formula, symmetry, system, functional, remark, result, experiment
MoO6V2, "P-31m, no. 162", +2.4% equibiaxial strain in (0001), HSE06, -, magnetic moment per atom 0.44 Bohr magnetons per atom, -
AgAuCs2Se2, "P-6m2, no. 187", -, HSE06, -, computed band-gap energy 0.00 eV, -
Al2ZnSnN4, Pm, -, LDA, -, directional harmonic mean hole mass ⟨1/mh*⟩⁻¹ 0.564 m0, -
Ta2MnPd9, I4/mmm, -, r²SCAN+rVV10, not the ground state, magnetic moment per atom 0.42 Bohr magnetons per atom, -
TlSbF6 (thallium hexafluoroantimonate), "R-3m, no. 166", relaxed from C2/m, HSE06, -, bulk modulus B 15 GPa, -
Ba2BiO6Ta, "R-3, no. 148", under 6 GPa pressure, DD-RSH-CAM, -, computed band-gap energy 4.04 eV, "Ba2BiO6Ta (R-3): band gap 3.2 eV (film, 40 nm, optical absorption)"
ordered inverse spinel zinc orthotitanate, -, -1.5% equibiaxial strain in (001), r2SCAN, -, ΔE vs. the undeformed cell 3.120 meV/atom; average in-plane stress (tensile positive) -3.098 GPa, -
NaLaNiCuAs2, P-6m2, -0.8% biaxial strain in the (0001) plane, LDA, -, DOS within ~0.4 eV of EF 0.530 states/eV per atom, -